Calculated properties

| Formula | Symmetry | Theory | Remark | Result | measured |
|---|---|---|---|---|---|
| monoclinic Ca$_3$Al$_2$TiSi$_3$O$_{13}$F$_2$ | Cc, no. 9 | HSE | - | calculated least direct gap 5.19 eV | - |
| orthorhombic Mg$_2$NbN$_3$ | Cmc2$_1$, no. 36 | HSE | - | calculated least direct gap 3.96 eV; calculated band gap with spin-orbit coupling 3.79 eV | - |
| Zn3MoN4 | Pmn21 | HSE | - | calculated least direct gap 3.55 eV; calculated band gap with spin-orbit coupling 3.28 eV | - |
| Ba3SeO6 | R-3 | HSE | - | calculated least direct gap 4.67 eV | - |
| Li2GeO3 | Cmc21 | HSE | - | calculated least direct gap 5.75 eV; calculated band gap with spin-orbit coupling 5.70 eV | optical gap 6.0 eV |
| orthorhombic ordered Ga$_{0.2}$Al$_{0.8}$Sb | Imm2, no. 44 | r²SCAN+rVV10 | - | calculated least direct gap 1.52 eV | Ga0.2Al0.8Sb (alloy, F-43m): band gap 1.49 eV (300 K, cast ingot, p-type 8.6e17 to 2.8e18 cm-3, optical) |
| CoSb2-type IrN$_2$ | - | HSE | - | calculated least direct gap 1.77 eV; calculated band gap with spin-orbit coupling 1.13 eV | - |
| orthorhombic DyBiSe$_3$ | Pnma, no. 62 | HSE | 4f levels left out | calculated least direct gap 1.81 eV | - |
| monoclinic Sr$_2$Zn$_2$As$_3$ | C2/m, no. 12 | r²SCAN+rVV10 | - | calculated least direct gap 0.40 eV | - |
| triclinic CaZrGeO$_5$ | P$\bar{1}$, no. 2 | HSE | - | calculated least direct gap 5.69 eV; calculated band gap with spin-orbit coupling 5.69 eV; density 4.42 g/cm³; energy above competing phases 5 meV/atom | - |
| CaFe2O4-type SrIn$_2$O$_4$ | - | HSE | - | calculated least direct gap 3.59 eV | band gap 3.6 eV (tunnel structure) |
| orthorhombic BiTiO$_3$Br | Pnma, no. 62 | HSE | - | calculated least direct gap 4.21 eV; density 5.74 g/cm³; energy above competing phases 67 meV/atom | - |
| Ag2CdGeTe2S2 | C2 | HSE | - | calculated least direct gap 1.06 eV; calculated band gap with spin-orbit coupling 0.96 eV; density 5.46 g/cm³; energy above competing phases 29 meV/atom | - |
| rhombohedral YInTe$_2$ | R$\bar{3}$m, no. 166 | HSE | - | calculated least direct gap 1.24 eV; calculated band gap with spin-orbit coupling 0.16 eV | - |
| TlLaP2S6 | P21/c | HSEsol | - | calculated least direct gap 3.52 eV; calculated band gap with spin-orbit coupling 3.42 eV; density 4.15 g/cm³; energy above competing phases -24 meV/atom | - |
| monoclinic BaZn$_2$(PO$_4$)$_2$ | P2$_1$/c, no. 14 | HSE | - | calculated least direct gap 6.12 eV | - |